Calculated properties

| crystal | space group | case | functional | remark | volume [Å³ per atom] | measured |
|---|---|---|---|---|---|---|
| dicobalt silicide | P6_3/mmc | - | SevenNet-0 (machine-learned potential) | - | 10.6 | Co2Si (Pnma): volume 10.89 Å³/atom (diffraction) |
| Nb2ZrSiC4 | R3m | - | GGA-PBEsol | - | 10.8 | - |
| AgCuPd2La2Ca2 | Cm | at 0.5 GPa | r2SCAN meta-GGA | - | 25.1 | - |
| VMo2Si2 | P4/mbm | - | r2SCAN meta-GGA | - | 13.9 | - |
| CsH3Cu2S2O10 | C2/m | - | SevenNet-0 (machine-learned potential) | - | 13.6 | - |
| BaAs | P6_3/mmc | - | vdW-DF-C09 | - | 34.6 | - |
| wurtzite cadmium selenide | P6_3mc | - | HSE06 hybrid DFT | - | 29.0 | volume 28.05 Å³/atom (diffraction) |
| Sr2CaMgCl8 | Pmmm | - | r2SCAN meta-GGA | - | 29.2 | - |
| AuSrAs | P-6m2 | (0001) in-plane biaxial strain of -1.2% | HSE03+SOC | - | 24.6 | - |
| Ru7Ta | Fm-3m | - | r2SCAN meta-GGA | - | 14.1 | - |
| LaNiSn2 | Cmcm | - | r2SCAN meta-GGA | - | 23.6 | - |
| VMoMnGe | F-43m | - | DFT-LDA | not the ground state; doubtful | 12.8 | - |
| V3As2 | P4/m | - | GGA-PBEsol | - | 14.2 | volume 14.78 Å³/atom (diffraction) |
| Sn4Ru6Pd | P3m1 | at 3 GPa | r2SCAN meta-GGA | doubtful | 16.7 | - |
| Sr2PdGa3 | Fmmm | - | r2SCAN meta-GGA | - | 25.3 | - |
| Cu6Ca2P5 | I4/mmm | (001) in-plane biaxial strain of -1.6% | CHGNet 0.3.0 (machine-learned potential) | - | 15.0 | - |
| Li2PtF6 | Fm-3m | - | SevenNet-0+D3(BJ) (machine-learned potential) | - | 13.2 | Li2PtF6 (P21/c): volume 11.02 Å³/atom (diffraction) |
| V10FeCo | I4/mmm | - | SevenNet-0 (machine-learned potential) | - | 12.9 | - |
| CCl2Se4 | Pna2_1 | - | DFT-LDA | - | 23.1 | - |
| ZnIn2S2TeSe | P1 | - | PBEsol+U | - | 26.4 | - |
| CuNdO3 | Pm-3m | - | SevenNet-0 (machine-learned potential) | - | 11.3 | - |
| C24H18N6 | P-1 | - | r²SCAN+D3(BJ) | - | 9.7 | volume 10.20 Å³/atom (298 K, diffraction) |
| ZrNiGe4 | P4/mmm | - | r2SCAN meta-GGA | - | 17.7 | - |
| Cr3W2N5 | P-6m2 | - | TM | - | 9.0 | - |